Computed values

| Crystal | Symmetry | System | expt. | Functional | Remark | Calculated energy gap [eV] |
|---|---|---|---|---|---|---|
| PtNiSi$_{2}$(010) | Pmn2$_{1}$ | slab thickness = 5.4 Å | - | DFT (PBE) | - | 0.00 |
| Ag$_{2}$MgC$_{2}$O$_{6}$ | P-1 | - | - | HSE06@PBE | - | 3.20 |
| gallium(II) sulfide (GaS) | R-3m | 2D form, 1-layer | GaS (3-layer polytype, R-3m): band gap 2.55 eV (film, room-temperature photoluminescence) | revPBE+D3(BJ) | - | 2.60 |
| osmium disulfide (OsS$_{2}$) | Pnnm | - | OsS2 (pyrite, Pa-3): optical gap 2.0 eV (polycrystal) | hybrid DFT (HSE06) | - | 0.97 |
| MoSeTe | P3m1 | 2D form, 1-layer | - | DFT (LDA) | - | 1.40 |
| titanium monosulfide (TiS) | - | slab model of the (10-10) surface, about 8 Å thick, with tellurium in place of the outermost sulfur | - | HSEsol | - | 0.00 |
| ordered Ge$_{0.2}$Si$_{0.8}$C | R3m | - | - | GFN1-xTB (tight binding) | - | 2.19 |
| ordered Sb$_{2}$Se$_{1.5}$Te$_{1.5}$ | Pm | 2D form, 1-layer | bulk Sb2Se1.5Te1.5 (alloy): optical gap 0.09 eV (optical properties) | HSE06@PBE | - | 1.08 |
| Te$_{2}$GeO$_{6}$(010) | P2$_{1}$/c | slab thickness = 13.7 Å | - | DFT (PBEsol) | - | 2.51 |
| MnFePt$_{6}$ | Fm-3m | - | - | DFT (PBEsol) | not the ground state | 0.00 |
| RbLiS(100) | P4/nmm | slab thickness = 8.7 Å | - | DFT (PBE) | - | 2.46 |
| LaSi$_{2}$NbO$_{8}$(100) | I-4m2 | slab thickness = 3.5 Å | - | PBE0@PBE | - | 4.16 |
| Ga$_{2}$AlAs$_{2}$Sb(100) | Pmn2$_{1}$ | slab thickness = 8.2 Å | - | HSE06@PBE | - | 1.48 |
| ZrTiTe$_{2}$P | - | 2D form | - | DFT (PBEsol) | - | 0.00 |
| In$_{2}$GaAsSb$_{2}$ | Imm2 | - | - | hybrid DFT (HSE06) | doubtful: the step to a band edge, which was taken from another method's bands, may not hold here | 0.00 |
| LiAg2 | P2/m | (001) surface, 13.5 Å film | - | DFT (LDA) | - | 0.00 |
| tetradymite (Bi$_{2}$Te$_{2}$S) | - | 2D form, number of layers: 2 | bulk Bi2Te2S (R-3m): band gap 0.22 eV (polycrystal, from the Seebeck coefficient against temperature) | DFT (LDA) | - | 0.59 |
| Cd$_{3}$SSe$_{2}$(110) | Cmc2$_{1}$ | slab thickness = 12.7 Å | - | LAK | - | 1.94 |
| GeSiAs$_{2}$O(010) | Cc | slab thickness = 12.7 Å | - | DFT (PBEsol) | - | 0.83 |
| indium monoselenide (InSe) | Pnnm | - | InSe (rhombohedral, R3m): band gap 1.32 eV (indirect) | TPSS | - | 0.96 |
| Cd$_{2}$HgZnS$_{4}$ | Amm2 | - | - | hybrid DFT (HSE06) | - | 1.78 |
| ordered NiGe$_{0.5}$Si$_{0.5}$(100) | P2$_{1}$ | slab thickness = 14.0 Å | - | DFT (PBE) | - | 0.00 |
| iridium (Ir) | - | slab model of the (001) surface, about 10 Å thick, with ruthenium in place of the outermost iridium | - | vdW-DF | - | 0.00 |
| CsTeO4 | I41/amd | - | - | DFT (PBEsol) | - | 0.00 |
| Tl$_{2}$ZnI$_{3}$Cl | P2$_{1}$ | - | - | PBE0 | - | 4.66 |
| InAlPSb | Pm | - | - | DFT (PBEsol) | - | 0.00 |
| ordered Si$_{0.75}$Ge$_{0.25}$ | P-4m2 | - | - | PBE0 | - | 1.61 |
| ordered As$_{2}$S$_{1.5}$Se$_{1.5}$ | Cm | 2D form, 1-layer | bulk As2S1.5Se1.5 (amorphous): optical gap 2.0 eV | PBE+D3(BJ) | - | 1.00 |
| Hf5TiMo2N4 | C2 | - | - | DFT (r2SCAN) | - | 0.00 |
| SiGe | Imm2 | (010) surface, 5.9 Å film, hydrogen-capped | Si0.5Ge0.5 (alloy, amorphous): optical gap 1.43 eV (film, hydrogenated a-Si,Ge:H, about 50 at.% Ge, magnetron sputtered, Tauc plot) | HSE06@PBE | - | 2.10 |
| Nb$_{3}$VN$_{4}$(11-20) | P-6m2 | slab thickness = 4.4 Å | - | DFT (PBEsol) | - | 0.00 |
| ordered GaP$_{0.5}$As$_{0.5}$(11-20) | P3m1 | slab thickness = 5.9 Å | bulk GaP0.5As0.5 (alloy, F-43m): band gap 2.05 eV | HSE06@PBE | - | 1.55 |